Simulation summary

Calculations on CdCl5FeK [C2/c, monoclinic] with DFT-HSE06 yield a calculated least direct gap of 3.63 eV.

Calculations on NiO6Sr2Te [I4/m, tetragonal] with DFT-HSE06 yield a calculated least direct gap of 3.80 eV and a calculated band gap with spin-orbit coupling of 3.80 eV. Experimentally, NiO6Sr2Te (C2/m) has a band gap of 3.97 eV (powder, diffuse reflectance) and a band gap of 3.71 eV (powder, 298 K, diffuse reflectance).